r2SCAN0 predicts that Zn7Hg2S3Te6 (Cm) has a calculated energy band gap of 1.78 eV.
HSEsol gives spinel ZnGa₂O₄ (Fd3̄m) a calculated energy band gap of 3.96 eV.
DFT (PBE) gives Heusler Co₂NiGe (Fm3̄m) a calculated energy band gap of 0.00 eV.
WC gives a (10-10) film of Ta2C (about 8 Å thick) a calculated energy band gap of 0.00 eV.
DFT (PBE) gives a 2D form of SbGaSe₂Te (R3m) (2 layers) a calculated energy band gap of 0.00 eV.
DFT (PBE) gives cubic perovskite SrHfO₃ a calculated energy band gap of 3.73 eV. In experiments on SrHfO3 (Pm-3m), the band gap is 6.1 eV (cubic perovskite).
r2SCAN meta-GGA predicts that MgZnO2 (R3m) has a calculated energy band gap of 2.12 eV. As measured, Mg0.5Zn0.5O (alloy) has a band gap of 4.5 eV (film).
optB86b-vdW gives M-type YTaO₄ a calculated energy band gap of 4.13 eV. When YTaO4 (C2/c) is measured, the optical gap is 5.0 eV (single crystal, absorption edge from Tauc plots of polarized transmittance).